With PBEsol, we obtain for Hf₃OTa (Pm-3m) (uniaxial strain ∥ [110]: +4.5%) a volume of 17.4 Å³ per atom. Calculations on cinnabar-type HgSe with PBEsol+D3(BJ) yield a volume of 23.8 Å³ per atom. As measured, HgSe (F-43m) has a volume of 28.15 Å³/atom (diffraction). Calculations on FeAsTe (P21/c) with PET-OMat-S (machine-learned potential) yield a volume of 18.1 Å³ per atom. With PBEsol, we obtain for AgCu₄In (Cmmm) a volume of 13.7 Å³ per atom. With HSE06, we obtain for AsGe₂PRu₄Sr₂ (Amm2) a volume of 18.6 Å³ per atom. With PBEsol, we obtain for Cd₃Hg₂S₅ (R3m) a volume of 25.0 Å³ per atom. With HSE06, we obtain for In2Ga2AlN5 (R3m) a volume of 12.8 Å³ per atom. With r2SCAN, we obtain for BaO₆PbW (P312) (under an applied pressure of 6 GPa) a volume of 15.3 Å³ per atom.